Computed values

## HgBe₃S₃Se [R3m], uniaxial [112̄0] strain of +2%
r2SCAN meta-GGA results
average volume per atom: 17.8 A^3/atom

## Cu3O [P-31m]
SevenNet-l3i5 (machine-learned potential) results
remark: doubtful: it relaxed to a cell whose proportions differ from the given one's by over 8%
average volume per atom: 10.9 A^3/atom

## MoB (molybdenum boride) [I4₁/amd]
GGA-PBEsol results
DOS within ~0.2 eV of EF: 0.326 states/eV per atom

## zinc-blende AlAs [F-43m], +1% biaxial strain in the (111) plane
r2SCAN+D4 results
strain energy per atom: 2.437 meV per atom
average in-plane stress (tensile positive): 1.698 GPa

## BaScF5 [P4/mmm]
HSE06 hybrid DFT results
calculated min. direct gap: 7.622 eV

## InAlMo₂O₈ (indium aluminum molybdenum oxide) [P3̄m1], biaxially strained by -0.5% in the (0001) plane
PET-OMAD-S (machine-learned potential) results
average volume per atom: 16.0 A^3/atom

## Ta-Nb compound Ta₆Nb [R3̄]
r2SCAN+SOC results
calculated bandgap energy: 0.00 eV

## 1T-NbSe₂, sheared by +3.6% between the [112̄0] and [0001] axes
rVV10 results
calculated bandgap energy: 0.00 eV
experiment: unstrained NbSe2 (P63/mmc): band gap = 0 eV (a metal, no gap)

## Hg₃SSe₂ [C2/c]
rev-vdW-DF2 results
calculated bandgap energy: 1.11 eV

## Mg₂SSe [P4̄m2], uniaxial [001] strain of +1.2%
HSE06 hybrid DFT results
calculated min. direct gap: 3.828 eV

## Ba₄N₂HBr [R3̄m]
PET-OMat-S (machine-learned potential) results
enthalpy of formation: -0.88 eV atom⁻¹

## Mg₂Sc₆C (magnesium scandium carbide) [Fm3̄m]
PET-OMAD-S (machine-learned potential) results
average volume per atom: 21.2 A^3/atom

## Ti-Au compound Ti₃Au [P4/mmm], keeping the Ti₃Cu lattice
DFT-LDA results
DOS within ~0.2 eV of EF: 0.912 states/eV per atom
avg. Fermi velocity vF: 2.197 10⁵ m/s

## CdZn3O4 [Amm2]
HLE17 results
electron band mass: 0.28 m0

## ScO₂ (scandium oxide) [C2/m]
r2SCAN meta-GGA results
remark: without LO-TO splitting
highest Γ-point phonon frequency: 964 1/cm

## CsKScBiTe4 [P2/m]
mBEEF results
enthalpy of formation: -1.05 eV atom⁻¹

## Zn₅SSe₄ [I4̄m2]
HSE06 hybrid DFT results
calculated bandgap energy: 2.57 eV
experiment: ZnS0.2Se0.8 (P63mc): band gap = 2.84 eV (nanostructure, UV-vis absorption edge)

## Nb-V-Ni compound NbV₃Ni₈ [Immm]
MS-PBEl results
calculated bandgap energy: 0.00 eV

## Ca₃PdAl₃Ge₂ (calcium palladium aluminum germanide) [P6̄2m]
GGA-PBEsol results
Hill shear modulus: 49.77 GPa
E_VRH: 121.2 GPa
C11: 121.3 GPa
C12: 35.77 GPa
C13: 50.04 GPa
C33: 130.9 GPa

## SrIrFeB₂ (strontium iridium iron boride) [I4̄m2]
GGA-PBEsol results
C13: 46.84 GPa
C33: 138.5 GPa
C44: 34.69 GPa
largest atomic spin magnetic moment: 0.451 μ_B
Poisson's ratio from the Hill-averaged bulk and shear moduli: 0.254
polycrystalline longitudinal elastic wave velocity vl: 4.627 km s⁻¹

## LaMnSbO₆ [P312], biaxially strained by -3% in the (101̄0) plane
HSE06 hybrid DFT results
calculated bandgap energy: 4.14 eV

## SnC₄Si [P1]
HISS results
remark: doubtful: the cells may differ in a second way, such as a distortion that only some of them made, so their differences needn't come from the stated change
calculated bandgap energy: 0.00 eV

## YCuTeS [Cm]
HSE06 hybrid DFT results
directionally averaged hole effective mass (harmonic mean): 0.334 m0
ΔE_mix vs. P3m1 YCuS₂ and P3m1 YCuTe₂: 36.33 meV per atom

## Cs₂Li₂SeTe [P4mm]
GGA-PBEsol results
average volume per atom: 31.0 A^3/atom

## La₂AlPtGe₂ (lanthanum aluminum platinum germanide) [Pc]
r2SCAN meta-GGA results
enthalpy of formation: -0.99 eV atom⁻¹

## Cs₄SSe [R3̄m]
RS-DDH results
calculated bandgap energy: 3.70 eV

## Ca-Ag-Ga compound CaAg₃Ga [I4mm]
r2SCAN+SOC results
DOS within ~0.2 eV of EF: 0.395 states/eV per atom

## NaAgCdPbO₄ [I4̄]
BEEF-vdW results
DOS within ~0.4 eV of EF: 0.544 states/eV per atom
ΔE_mix vs. I4̄2m Ag₂CdPbO₄ and I4̄2m Na₂CdPbO₄: -1.133 meV per atom

## La₂SeSAt₂ [Cm]
DFT-LDA results
remark: doubtful: it includes the strain energy of another functional's geometry
ΔE_mix vs. R3̄m LaSAt and R3̄m LaSeAt: 11.51 meV per atom

## InGa₂BP₄ [R3m], biaxially strained by +1% in the (0001) plane, cell otherwise fixed
DFT-LDA results
remark: doubtful: the gap is so narrow that the bands may be crossed or inverted
calculated bandgap energy: 0.09 eV

## Mg₂La₂CuAgP₄ [Cm]
HSE06 hybrid DFT results
maximum phonon frequency at Γ (simulation cell): 341.2 1/cm
ΔE_mix vs. P3m1 MgLaCuP₂ and P3m1 MgLaAgP₂: 0.418 meV per atom

## TiNb2Mn3 [P4/mmm]
AM05 results
remark: doubtful: it includes the strain energy of another functional's geometry
enthalpy of formation: -0.20 eV atom⁻¹